First-principles data

RPBE//rev-vdW-DF2 gives the elementary step SiHCl3* + * → SiHCl2* + Cl* on Mo(321) (remark: not checked against measurements) a ΔrE for separately adsorbed species of -3.29 eV.
ωB97X-D3(BJ) predicts that gaseous Ni(O)H⁻ (triplet, anion of: hydridooxonickel) has a net atomic charge of nickel in the Hirshfeld scheme of -0.15 e, a net atomic charge of oxygen in the Hirshfeld scheme of -0.59 e, a net atomic charge of hydrogen in the Hirshfeld scheme of -0.26 e, an integrated spin density on the Ni atom (Hirshfeld partitioning) of 1.39, an integrated spin density on the O atom (Hirshfeld partitioning) of 0.60 and an integrated spin density on the H atom (Hirshfeld partitioning) of 0.01.
r2SCAN meta-GGA gives an O atom (bonded to 3 In and 1 Zn; 3.89 Å from the defect) at an O vacancy holding one H (charge -1; as H on metal; the missing O was bonded to 1 In and 3 Zn; nearest metals Zn at 1.6 Å, Zn at 1.8 Å, In at 2.0 Å, Zn at 2.2 Å and Zn at 3.1 Å) in amorphous In-Ga-Zn oxide (In:Ga:Zn = 5:1:6) (remark: not checked against measurements; a learned potential made the glass; it may ionize in a larger cell; metals trap two of the electrons, and in HSE06 such forms are almost never as stable as charge +1; without the cell's charged background, about 0.2 eV higher per unit of positive charge; with the core hole its sign may differ) an initial-state ΔBE(O 1s) vs. the O mean in the defect-free film of -0.26 eV and an O 1s binding energy shift in the initial-state approximation, relative to the same atom without the defect of -0.07 eV.
HSE06 (partly with r2SCAN force constants) + T-matrix and Boltzmann transport gives gallium-site arsenic (As_Ga) in wurtzite GaN (charge state +2, free-carrier scattering neglected, defect concentration 1 × 10²⁰ cm⁻³, T = 300 K, RTA) (remark: the same calculation in r2SCAN missed its lab check on dopants that give free carriers; the defect's scattering is probably a little low) a phonon frequency at 50% cumulative lattice thermal conductivity of 2.5 THz and a cutoff phonon mean free path for 50% accumulation of κ_lat of 770 nm.
DFT-LDA predicts that Zn-doped wurtzite AlN with 6.25% cation substitution and compensating N vacancies on 2.08% of N sites (0 GPa, Al45Zn3N47 quasirandom supercell, single configuration, one polar domain) (remark: the same calculation in r2SCAN+rVV10 missed its lab check) has a d33 piezoelectric coefficient of 6.8 pm/V, a d31 piezoelectric coefficient of -2.7 pm/V, a d15 piezoelectric coefficient of -3.5 pm/V and a d33,f of a substrate-clamped film along the c axis of 5.02 pm/V.
PBE0-D3(BJ) predicts that the gas-phase reaction Co(MeCp)2 → Co(MeCp) + MeCp (remark: a ground state's spin is unsure) has a shortest Co-C distance to the leaving ligand in the reactant of 2.079 Å, a longest Co-C(leaving ligand) distance in the reactant geometry of 2.129 Å, a total Wiberg-Mayer bond order to the leaving ligand of 1.23, a Σq_Bader over the atoms of the leaving ligand, reactant state of -0.37 e and a De (frozen fragment geometries) of 379 kJ mol⁻¹.
ωB97X-D3(BJ) predicts that gaseous Co(CO)(NO)(PF3)⁺ (doublet, cation of: carbonyl(nitrosyl)(trifluorophosphine)cobalt) has an E_ZPE of 0.698 eV.
HSE06 on r2SCAN+rVV10 geometries predicts that zincblende GaN with 41.7% Y cation substitution (unstressed, disorder represented by a single Ga28Y20N48 quasirandom cell) (remark: this method missed its lab check) has a calculated band gap (counting any defect levels) of 2.76 eV.
ωB97M-V//ωB97X-D3(BJ) predicts that the gas-phase dissociative electron attachment e⁻ + B(OiPr)3 → B(OiPr)2 + OiPr⁻ (remark: not checked against measurements) has a thermochemical threshold Eth(0 K) of 4.18 eV.
LAK on r2SCAN geometries predicts that a Zn atom (bonded to 4 O; 3.71 Å from the defect) at an O vacancy holding two H (charge +2; as one H on metal and a hydroxyl; the missing O was bonded to 3 In and 1 Ga; nearest metals Ga at 1.7 Å, In at 2.3 Å, In at 2.6 Å, In at 2.9 Å and In at 3.3 Å) in amorphous In-Ga-Zn oxide (In:Ga:Zn = 3:1:1) (remark: such values missed their lab check; a learned potential made the glass) has a ⁶⁷Zn C_Q of 36.4 MHz.
LAK on r2SCAN geometries gives an In atom (bonded to 5 O; 3.89 Å from the defect) at an O vacancy (charge 0; the missing O was bonded to 1 In, 1 Ga and 1 Zn; nearest metals Ga at 1.5 Å, Zn at 1.7 Å, In at 2.1 Å, Ga at 2.8 Å and Ga at 3.3 Å) in amorphous InGaZnO4 of low density (5.53 g/cm³) (remark: such values missed their lab check, which had only other elements; a learned potential made the glass) a ¹¹⁵In NQCC (C_Q) of 214 MHz.
HSE06 hybrid DFT gives a silicon substitutional (Si_Ge) in diamond-cubic Ge (minimum-energy configuration at every charge state) a relaxation volume in charge state 0 of -3.5 Å3, a dE_f/dε for biaxial strain in the (001) plane, tension positive, q = 0 of 20 meV/% and a dE_f/dε (uniaxial stress ∥ [110], tensile ε > 0, q = 0) of 10 meV/%.
r2SCAN meta-GGA gives Ga2 Ir1 (space group Cmcm) (axes a < c < b) an a of 3.887 Å, a unit-cell edge length b of 12.995 Å and a length of lattice vector c of 10.905 Å. When Ga2 Ir1 (Cmcm) is measured, a = 3.902, b = 12.992, c = 10.881 Å (diffraction, on the paper's own axes).
r2SCAN meta-GGA predicts that 3C-SiC (F-43m) with As on 3.12% of the Si sites (1.5×10²¹ cm⁻³) (periodic array of neutral dopants, at the undoped r2SCAN lattice, site symmetry -43m) (remark: not checked against measurements) has an average As nearest-neighbor distance of 1.929 Å, an As off-center displacement of 0.00 Å and an average bond length of the replaced host atom before doping of 1.887 Å.
RPBE//r2SCAN+rVV10 gives the reaction Si(OH)(OtBu)3 → C12H27O4Si* + H* (by O-H scission; Si(OH)(OtBu)3 = tris(tert-butoxy)(hydroxy)silane) on Ru (0001), bare (lateral cell area: 1.01 nm²) (remark: r2SCAN+rVV10 missed its lab check on barriers; crowded by its periodic images) an activation energy from the adsorbed state of 1.05 eV and a transition-state energy relative to the separated reactants of 1.70 eV.
DFT (PBEsol) predicts that polar Pca2₁ ZrO2 containing Ga on 6.25% of cation sites together with compensating O-site vacancies on 1.56% of O sites ((001)-oriented film at +2% biaxial strain, single Zr30Ga2O63 special quasirandom structure) (remark: not checked against measurements) has a lattice constant a of 5.352 Å, a unit-cell edge b of 5.142 Å and a unit-cell dimension along the c axis of 5.009 Å.
RPBE predicts that N1 Ti1 (space group Fm-3m) (stretched along [111] with all other stress components relaxed to a constant 4 GPa hydrostatic pressure, stress and strain in excess of their hydrostatic values) (remark: past the first instability in r2SCAN) has a true tensile stress at 17.5% strain of 62.9 GPa, a true tensile stress at 20% strain of 69.9 GPa, a true tensile stress at 22.5% strain of 76.2 GPa, a true tensile stress at 25% strain of 81.9 GPa, a true tensile stress at 27.5% strain of 87.0 GPa and a true tensile stress at 30% strain of 91.5 GPa.
optB88-vdW//rev-vdW-DF2 predicts that Al(N(CH3)2)I2 fragment on the aluminum/Sc-terminated Al3Sc(111) surface (remark: the same calculation in rev-vdW-DF2 missed its lab check on binding energies) has a ΔG of adsorption at 200 °C and a pressure of 10 Pa, harmonic adsorbate model of -1.04 eV, a ΔG of adsorption at 300 °C and a pressure of 10 Pa, harmonic adsorbate model of -0.76 eV and a ΔG of adsorption at 400 °C and a pressure of 10 Pa, harmonic adsorbate model of -0.48 eV.
DFT (PBEsol) predicts that silicon-on-niobium-site plus niobium monovacancy pair in Nb1 Si2 (space group P6_222) (remark: the same calculation in r2SCAN missed its lab check on diffusion in compounds) has an effective energy of formation of the defect at 300 °C, stoichiometric crystal of 5.39 eV.
PBE0-D3(BJ)/SMD//B3LYP-D4 with no outer waters gives the aqueous conversion of [CoF(OH)(H2O)4] (octahedral, quartet) to [CoF(OH)(H2O)3] (trigonal bipyramidal, quartet) (liquid water as the balancing species) (remark: not checked against measurements) a standard Gibbs energy change at 25 °C of -6.6 kJ mol⁻¹.
RPBE-D3//r2SCAN+rVV10 predicts that GaEt3 adsorbed on Si(100)-(2×1), with one Cl on each dimer atom (adsorbed as the whole molecule, 0.85 per square nanometre) (remark: not checked against measurements; at best metastable, as a reacted form is lower in r2SCAN+rVV10) has an Ead (negative values indicate attraction to the surface) of -0.46 eV.
ωB97M-V/SMD//B3LYP-D4 gives the first transition state in the aqueous cleavage of the Si-N bond of Si(NH2)3-NHSi(OH)3 (a cluster model of silicon nitride) by water (helped by H3PO4) (3 further explicit waters, etchant at 1 mol/L, associative path; at this point: Si-O forms) a Wiberg bond order (WBO) of the silicon–nitrogen bond to the leaving group of 0.79, an intrinsic atomic orbital (IAO) charge on the Si center of 1.74 e, an IAO atomic charge on the departing N atom of -1.21 e and a Si-O Wiberg bond order (forming bond) of 0.17.
HSE06 on r2SCAN geometries gives a Ga atom (bonded to 5 O at 1.88 to 2.04 Å) in In-Ga-Zn oxide (amorphous, 2:1:2 metal atomic ratio) (quenched structure 1, no defects) (remark: such values missed their lab check; a learned potential made the glass) a ⁷¹Ga C_Q of 14.0 MHz.
HSE06 on r2SCAN geometries gives an O atom (bonded to 2 In and 1 Ga; 2.47 Å from the defect) at interstitial H (charge -1; as H on metal; nearest metals Ga at 1.7 Å, In at 1.7 Å, Ga at 2.6 Å, In at 2.9 Å and In at 3.4 Å) in amorphous In-Ga mixed oxide with a molar In-to-Ga ratio of 3:1 (remark: such values missed their lab check; a learned potential made the glass; usually not the lowest form at this charge; includes a lasting rearrangement of the glass) a ¹⁷O C_Q of 6.25 MHz.
DFT (PBEsol) predicts that NiP3 (space group Im-3) (r2SCAN structure) has a product of bulk resistivity and electron mean free path, ρ₀λ, for constant mean free path of 20.4 ×10⁻¹⁶ Ω m².
r2SCAN+rVV10 gives polar orthorhombic (Pca21) Hf0.5Zr0.5O2 with Y on 12.5% of the cation sites, Ti on 6.25% of the cation sites and compensating vacancies on 3.12% of the O sites (stress-free, one quasi-random Hf13Zr13Y4Ti2O62 cell, uniform polarization reversal with oxygen crossing the cation planes, through Pbcm) (remark: this method missed its lab check; real films switch at far lower fields) an Ec (intrinsic, max. path slope, forward) of 16.0 MV/cm and an intrinsic coercive field for backward switching, from the steepest slope of the energy path of 22.2 MV/cm.
transition-state theory on optB88-vdW//r2SCAN+rVV10 predicts that the reaction HfCp(OMe)3 → Hf(C5H5)(OMe)2* + OMe* (HfCp(OMe)3 = (cyclopentadienyl)trimethoxohafnium) on W (110), bare (supercell area 1.13 nm², p_gas = 10 Pa) (remark: r2SCAN+rVV10 missed its lab check on sticking probabilities; the product can fall back, so it assumes a further step that takes 1 s) has a lg(r_net / s⁻¹) per site, competing pathways excluded, T = 150 °C of 0.7, a lg(r_net / s⁻¹) per site, competing pathways excluded, T = 250 °C of 0.6, a lg(r_net / s⁻¹) per site, competing pathways excluded, T = 350 °C of 0.5 and a lg(r_net / s⁻¹) per site, competing pathways excluded, T = 450 °C of 0.5.
rev-vdW-DF2 on r2SCAN+rVV10 geometries predicts that the reaction Si-N + H2 → Si-H + H-N of one molecule with one Si-N bond in hydrogenated amorphous silicon carbonitride (SiCN:H) with 39% H (modelled as Si36N22C28H54) (at the bond with the lowest transition state found) (remark: barely checked against measurements; the glass is a bond-switching model; probably about 0.2 eV too low, to judge by coupled cluster on molecules; the attacked bond doesn't fully break) has an activation energy Ea from the lowest-energy pre-reaction state at the bond of 1.66 eV.
r2SCAN (VASP) predicts that substitutional Zr on the Ag site at the (111) intrinsic stacking fault in Ag (space group Fm-3m) has a Bader charge on Zr at the site closest to the fault plane of 1.6 e, a closest zirconium–silver contact at the position nearest the plane of the fault of 2.926 Å, a Zr off-site displacement (site nearest the fault plane) of 0.00 Å, a Bader charge of Zr far from the fault of 1.6 e, a distance from Zr to its nearest Ag neighbor in the bulk-like region far from the fault of 2.925 Å and a Zr off-site displacement (far from the fault plane) of 0.00 Å.
r2SCAN+rVV10 gives the band of the Si-O stretch of OH bonded to Si (mixed with the motion of the slab's own bonds; the lower in wavenumber of 2 such; one mode per cell) at the reacting site before the step O-H* + SiH2I2 → O-SiH2I* + HI on amorphous SiO2 with 4.1 OH per nm² (1.5 nm² cell) (remark: one small patch, and a learned potential made the glass) a bond length averaged over the stretching bonds of 1.633 Å and a longitudinal interatomic force constant (Cartesian IFC) of the bond of 25.9 eV/Å².
harmonic transition-state theory on optB88-vdW//rev-vdW-DF2 predicts that the elementary step AlHF* + * → AlH* + F* on Ir(111) (remark: the same calculation in rev-vdW-DF2 missed its lab check on barriers) has a lg(k_rev/s⁻¹) at 300 °C, site-normalised, unit coverages of 12.3.
harmonic transition-state theory on RPBE//rev-vdW-DF2 predicts that the reaction RuO4* → RuO3* + O* on Al-terminated RuAl(100) precovered with 2.8 CH3 per nm² (simulation cell of 1.07 nm² in the surface plane) (remark: the barrier may be too high, as the path starts above the reactants' lowest state; may be too fast, as any rise to the separated fragments isn't counted) has a log10 of the reactive sticking coefficient at 300 °C, neglecting site blocking by the layer of 0.0.